DFT results

| formula | space group | system | theory | remark | result | experiment |
|---|---|---|---|---|---|---|
| Ge2Bi4Se3Te5 | R3m | - | rev-vdW-DF2 | - | cell volume per atom 30.5 Å³ per atom | - |
| CrO4V | I41md | - | revTPSS | - | net magnetic moment μ 0.50 μ_B/atom | - |
| beta-tridymite SiO2 | P63/mmc | -1% biaxial strain in the (0001) plane | DFT-PBEsol | - | cell volume per atom 16.9 Å³ per atom | unstrained SiO2 (P63/mmc): volume = 15.23 Å³/atom (diffraction) |
| In4BrClI2 | Cm | at 1.5 GPa | DFT-PBEsol | - | cell parameter a 14.99 angstrom; b lattice parameter 4.451 angstrom; unit cell dimension c 8.982 angstrom; density 5.697 g/cm3; average nearest-neighbor distance 3.033 angstrom; shortest bond length from In to its first coordination sphere 2.914 angstrom | - |
| Mg2SSe | R-3m | biaxial ε∥ = -2.4%, (11-20) plane | PET-OMat-S (machine-learned potential) | without LO-TO splitting | ω_max(Γ) 346 cm-1 | - |
| 4H-Ge | - | +2.4% biaxial strain parallel to (0001), zero out-of-plane strain | DFT-PBE | without LO-TO splitting | ω_max(Γ) 273 cm-1 | unstrained Ge (diamond, Fd-3m): highest zone-centre phonon = 300.6 cm⁻¹ (Raman) |
| YSc5In2N8 | R3m | +4.5% uniaxial strain along [11-20], other dimensions held | DFT-PBE | - | mh* (harmonic average over directions) 0.586 m_0; strain energy per atom 25.59 meV atom⁻¹; longitudinal stress in uniaxial tension (+) or compression (−) 14.14 GPa | - |
| rocksalt CTa | Fm-3m | - | DFT-r2SCAN | without LO-TO splitting | ω_max(Γ) 524 cm-1 | - |
| GeO2Sn | P4/nmm | +1% [110] uniaxial strain | rev-vdW-DF2 | - | cell volume per atom 16.2 Å³ per atom | - |
| AlB3N3P | P-6m2 | - | rev-vdW-DF2 | - | cell volume per atom 13.2 Å³ per atom | - |
| Ba2CuTe3 | P-6 | - | MS2 | - | density of states at the Fermi energy 1.352 states/eV per atom | - |
| fcc Ru | - | - | DFT-PBE | - | cell volume per atom 13.9 Å³ per atom | Ru (P63/mmc): volume = 13.57 Å³/atom (diffraction) |
| rocksalt AgCl | Fm-3m | - | r2SCAN+D3(BJ) | - | VRH shear modulus G 8.38 GPa; polycrystalline Young's modulus (Hill) 23.95 GPa; elastic stiffness constant C11 81.92 GPa; elastic stiffness constant C12 42.47 GPa; elastic stiffness constant C44 4.32 GPa | shear modulus = 8.03 GPa (isotropic average of measured elastic constants), Young's modulus = 19.98 GPa (face centered cubic), C11 = 75.8 GPa (at a low temperature, from ultrasonic speeds of sound, on a single crystal), C12 = 36 GPa (single crystal, 298 K), C44 = 6.2 GPa (295 K) |
| La2Li2O10Ti3 | I4/mmm | under 8 GPa pressure | DFT-PBEsol | - | me* 0.57 m_0 | - |
| 2H-SiC | P63mc | +1% uniaxial strain along [0001], other dimensions held | HSE06@PBE | - | calculated direct gap Eg,dir 5.100 eV | unstrained SiC (cubic, F-43m): smallest direct gap = 6.0 eV (300 K) |
| Al2InP3 | P3m1 | - | WC | - | me* 0.34 m_0 | - |
| LuNbMo4 | F-43m | - | PET-OMat-S (machine-learned potential) | - | E_form 0.03 eV atom⁻¹ | - |
| TaSi | Fm-3m | - | WC | - | calculated bandgap energy 0.00 eV | - |
| Mo2NbTi | Imm2 | - | rev-vdW-DF2 | - | electronic density of states near the Fermi level (within about 0.2 eV) 0.843 states/eV per atom | - |
| AsBrNaY | P4/mmm | biaxial ε∥ = -2%, (001) plane | DFT-PBEsol | - | cell parameter a 3.963 angstrom; unit cell dimension c 6.015 angstrom; density 4.688 g/cm3; average nearest-neighbor distance 2.802 angstrom; shortest bond length from Na to its first coordination sphere 2.802 angstrom; distance from sodium to the furthest atom in its first coordination sphere 3.008 angstrom | - |
| SSe | P1 | P1 site ordering, fraction of unlike pairs = 33% | optB86b-vdW | doubtful: it includes the strain energy of another functional's geometry | E_form -0.04 eV atom⁻¹ | - |
| HfN3TiW | P3m1 | - | PET-MAD-S 1.6 (machine-learned potential) | doubtful: it relaxed to a cell whose proportions differ from the given one's by over 8%; without LO-TO splitting | ω_max(Γ) 580 cm-1 | - |
| CoNbRhRu | Pmmm | - | PET-OMat-S (machine-learned potential) | - | incompressibility 233 GPa | - |
| K4CuAlF8 | C2/m | -2% biaxial strain in the (001) plane | DFT-PBEsol | - | distance from potassium to the furthest atom in its first coordination sphere 3.353 angstrom; strain perpendicular to the (001) plane 1.911 % | - |